Computed values

AgTi3 (1 1 1) surface in #221, film 9.3 angstroms in thickness; LDA (remark: doubtful: it includes the strain energy of another functional's geometry); surface energy 2.00 J/m2
SiO2 in #33; r2SCAN (remark: doubtful: it includes the strain energy of another functional's geometry); energy of formation -3.05 eV/atom; vs experiment: SiO2 (P3221): formation enthalpy -910.6 kJ/mol, or -3.146 eV/atom (298.15 K, CODATA key value)